{"formula": "NaCdBO₃", "sg": "C2/c", "xc": "LAK", "CBM effective mass [mₑ]": 0.44}
{"formula": "LiNbO3-type manganese metatitanate", "case": "at a pressure of 4 GPa", "xc": "r2SCAN", "relative volume variation [%]": -2.119}
{"formula": "ScIn₂GaO₆", "sg": "R3", "xc": "WC", "CBM effective mass [mₑ]": 0.29}
{"formula": "Li₅CrGe₂O₈", "sg": "C2", "xc": "r2SCAN", "net spin moment [μB/atom]": 0.19}
{"formula": "HfSn₃S₈", "sg": "C2/m", "case": "ε_biax = +0.5% in the (100) plane", "xc": "r2SCAN+D3(BJ)", "atomic volume [A^3/atom]": 23.1}
{"formula": "ZnCd₃O₄", "sg": "Pm-3m", "xc": "PBE", "length of lattice vector a [Å]": 4.697, "D_calc [g/cc]": 7.479, "avg. NN distance rNN [Å]": 2.348}
{"formula": "HfZr₃O₈", "sg": "Amm2", "xc": "PBE", "atomic volume [A^3/atom]": 11.5}
{"formula": "SiGe", "sg": "P-3m1", "case": "ε_biax = +3% in the (0001) plane", "xc": "GFN1-xTB (tight binding)", "softest optical mode frequency at q = 0 (negative if unstable) [1/cm]": 41.78}
{"formula": "PdFe", "sg": "Pm-3m", "case": "in the CoFe lattice", "xc": "MS2", "net spin moment [μB/atom]": 1.64, "expt.": "unstrained Fe0.5Pd0.5 (alloy, Fm-3m): saturation moment per atom = 1.586 μB"}
{"formula": "4H-Ag", "sg": "P63/mmc", "xc": "SevenNet-l3i5 (machine-learned potential)", "atomic volume [A^3/atom]": 18.1, "expt.": "volume = 18.04 Å³/atom (diffraction)"}
{"formula": "MoCrBi4", "sg": "C2", "case": "+1% uniaxial strain along [001]", "xc": "PBEsol", "density of states N(E) averaged over approximately EF ± 0.4 eV [states/eV per atom]": 0.814, "maximum site-projected spin moment [Bohr magnetons]": 3.064, "strain energy [meV atom⁻¹]": 0.651, "axial stress under uniaxial loading (tensile positive) [GPa]": 0.911}
{"formula": "Li2LaBiS4", "sg": "C2/m", "xc": "PBEsol", "computed Eg [eV]": 1.80}